Calculated properties

| Compound | Symmetry | Case | experiment | Functional | Remark | Result |
|---|---|---|---|---|---|---|
| Ca₂PtRh₃ | #166 | - | - | PET-OMat-S (machine-learned potential) | - | arithmetic mean of the Voigt and Reuss shear moduli 59.18 GPa; Hill-averaged Young's modulus 153.9 GPa; elastic stiffness coefficient c11 205.5 GPa; elastic stiffness coefficient c12 90.11 GPa; elastic stiffness coefficient c13 85.79 GPa; elastic stiffness coefficient c33 222.0 GPa |
| Co₃Ni₂RuTa₂ | #65 | - | - | mBEEF | - | total magnetic moment per atom 0.34 μB/atom |
| Pd₃Sc₂Y | #123 | (001) biaxial strain, ε = -0.8% | - | r²SCAN | - | unit-cell edge length a 3.317 Å; cell length c 10.30 Å; D_calc 7.302 g/cm^3; average nearest-neighbour interatomic distance 2.859 Å; shortest bond length from Pd to its first coordination sphere 2.809 Å; maximum distance from Pd to its first-shell neighbors 3.317 Å |
| Co₆PtRh | #187 | - | - | LDA | without LO-TO splitting | highest optical phonon frequency at Γ 286 cm⁻¹ |
| Co₃Cu₄Ta₃ | #156 | - | - | EAM (force field) | - | arithmetic mean of the Voigt and Reuss shear moduli 27.96 GPa; Hill-averaged Young's modulus 78.78 GPa; elastic stiffness coefficient c11 188.8 GPa; elastic stiffness coefficient c12 168.9 GPa; elastic stiffness coefficient c13 86.34 GPa; elastic stiffness coefficient c33 235.1 GPa |
| Bi₂PS₂ | #12 | - | - | LAK | - | calculated minimum direct band gap 0.636 eV |
| Mo₈TaW₂ | #12 | - | - | EAM (force field) | without LO-TO splitting | highest optical phonon frequency at Γ 261 cm⁻¹ |
| C4H11NO2Se | Pmn21 | - | - | evGW@r2SCAN | - | calculated minimum direct band gap 8.076 eV |
| Ag₈V | #139 | antiferromagnetic order between adjacent (110) planes | - | PBEsol | - | N(E) within ~0.4 eV of EF 0.648 states/eV per atom; highest spin moment of any atom 2.519 Bohr magnetons; energy relative to the ferromagnetically initialized configuration 57.31 meV per V atom |
| C₂₀H₁₆Br₂ | #2 | under 3 GPa pressure | - | r2SCAN+D3(BJ)+SOC | - | effective mass of electrons 1.21 mₑ |
| SnGe4S5 | Immm | - | - | PET-MAD-S 1.6 (machine-learned potential) | - | ΔEf -0.21 eV per atom |
| 4H-silicon | - | - | Si (Fd-3m): volume 20.02 Å³/atom (300 K, diffraction) | Tersoff (force field) | - | volume 20.0 Å3/atom |